r2SCAN gives Br1 Cl5 Cs2 Pb1 (I4mm) a lowest optical phonon at the zone centre (negative if imaginary) of 40.06 cm⁻¹, a mean electronic relative permittivity of 3.114 and a long-wavelength refractive index (mean over directions) of 1.764. r2SCAN+rVV10 predicts that SrCa2LaRh (P4/mmm) has an energy of formation of -0.3 eV/atom. PBEsol gives hexagonal Sc3In (P6_3/mmc) a density of states within about 0.2 eV of the Fermi level of 1.922 states/eV per atom. r2SCAN+rVV10 predicts that Bi4Sb2S3 (P-3m1) has a calculated band gap of 0.6 eV. HSE06 predicts that scandium aluminum oxide (Sc2AlO) (P6_3/mmc) has a lowest optical phonon at the zone centre (negative if imaginary) of 96.97 cm⁻¹. When In0.75Ga0.25P (P63mc) is measured, the band gap is 1.6 eV (nanostructure, 10 K, photoluminescence assigned to band-to-band emission). HSE06 predicts that indium gallium phosphide (In3GaP4) (Pm) has a calculated smallest direct gap of 1.475 eV. r2SCAN predicts that Nb1 Rb3 Se1 Te3 (R3m) (-1.2% isotropic strain within the (0001) plane) has a lowest optical phonon at the zone centre (negative if imaginary) of 37.85 cm⁻¹, a mean electronic relative permittivity of 4.548 and a long-wavelength refractive index (mean over directions) of 2.133. PBEsol predicts that indium gallium aluminum nitride (InGa3AlN5) (Imm2) (remark: doubtful) has a mean electronic relative permittivity of 6.278, a mean lattice thermal conductivity at 300 K of 69.97 W/(m K), a mean lattice thermal conductivity at 300 K with a single isotope of each element of 75.09 W/(m K) and a long-wavelength refractive index (mean over directions) of 2.506. r2SCAN+D3(BJ) predicts that F2 La1 S2 Sb1 (Pmn2_1) (remark: without LO-TO splitting) has a top optical phonon of 382 cm-1. HSE06+D3(BJ) predicts that As1 F1 O1 (Pna2_1) (+3% [001] uniaxial strain, lateral dimensions fixed) (remark: without LO-TO splitting) has a top optical phonon of 840 cm-1. PBEsol predicts that Cd6 S2 Se1 Te3 (Cm) (remark: doubtful: the gap is so narrow that the bands may be crossed or inverted) has a calculated band gap of 0.1 eV. SCAN0 gives Sc2InAl3N6 (P-3m1) (+1.6% biaxial strain in the (0001) plane, other dimensions held) a calculated band gap of 3.4 eV.